Computed values

When orthorhombic Ga2Se3 in Imm2 is calculated with r2SCAN+rVV10, the average volume per atom is 24.8 Å³ per atom. Measurements on Ga2Se3 (Cc) find a volume of 24.56 Å³/atom (diffraction).
When Ni(BF4)F in C2/c is calculated with r2SCAN+U, the average volume per atom is 12.0 Å³ per atom.
We ran GGA-PBEsol on Zr7RhCdIn in P4/mmm and found that its average volume per atom is 20.5 Å³ per atom.
We ran r²SCAN on AlCr2O6 in P42/mnm and found that its average volume per atom is 9.2 Å³ per atom.